First-principles data

According to revPBE+D3, BaHo2ZnO5 (space group Pnma) has an ε_∞ of 4.52.

According to HSE06, spinel CdCr2Se4 (space group Fd-3m) (on the r2SCAN+D3 structure) (remark: on the structure from r²SCAN+D3) has an ε_∞ of 8.74. Measurements on it find an electronic permittivity of 11.3 (spinel, 80 K).

According to r2SCAN, montebrasite (LiAlPO₅H) (on the r2SCAN+D4 structure) has an ε_∞ of 2.64.

According to r2SCAN, Na3AlF6 (space group P21/c) (on the r2SCAN+rVV10 structure) has an ε_∞ of 1.84.

At the r2SCAN+D3 level, monoclinic Mo₃Al₂O₁₂ (remark: D3 may have made this false) shows an ε_∞ of 3.14.

At the RPBE level, paraelectric SbSI (space group Pnma) (remark: it relaxed far from the starting structure) shows an ε_∞ of 4.80. Experimentally, SbSI (phase not stated) has an electronic permittivity of 10 (along c, 295 K).

At the PBEsol+U level, BaHo2CuO5 (space group Pnma) (on the r2SCAN structure) (remark: on the structure from r²SCAN) shows an ε_∞ of 5.19.

At the revPBE level, perovskite KZnF3 (space group Pm-3m) shows an ε_∞ of 2.33. Measurements on it find an electronic permittivity of 2.17 (single crystal, infrared reflectivity at room temperature).

At the PBEsol level, CdCl2-type NiCl₂ (space group R-3m, rhombohedral) shows an ε_∞ of 5.19.

According to revPBE, scheelite-type WPbO₄ (space group I4₁/a, tetragonal) has an ε_∞ of 4.55. In the lab, it shows an electronic permittivity of 4.3 (single crystal, in the basal plane, 293 K, infrared reflectivity oscillator fit).

At the HSE06+D3 level, α-Bi₂O₅Se shows an ε_∞ of 4.49.

According to PBE+D3, orthorhombic TaBiO₄ has an ε_∞ of 5.87.

According to revPBE, rocksalt RbF has an ε_∞ of 1.98. In experiments on RbF (Fm-3m), the electronic permittivity is 1.93 (293 K).

At the PBEsol+U level, jamesonite (FePb₄Sb₆S₁₄) (on the r2SCAN+rVV10 structure) (remark: on the structure from r²SCAN+rVV10) shows an ε_∞ of 12.8.

At the HSEsol level, rocksalt CsF (space group Fm-3m, cubic) shows an ε_∞ of 2.28. Experiment gives it an electronic permittivity of 2.16 (293 K).

According to r2SCAN0, chalcopyrite ZnSiP₂ (space group I-42d, tetragonal) has an ε_∞ of 8.34. As measured, ZnSiP2 (I-42d) has an electronic permittivity of 9.4 (in the basal plane).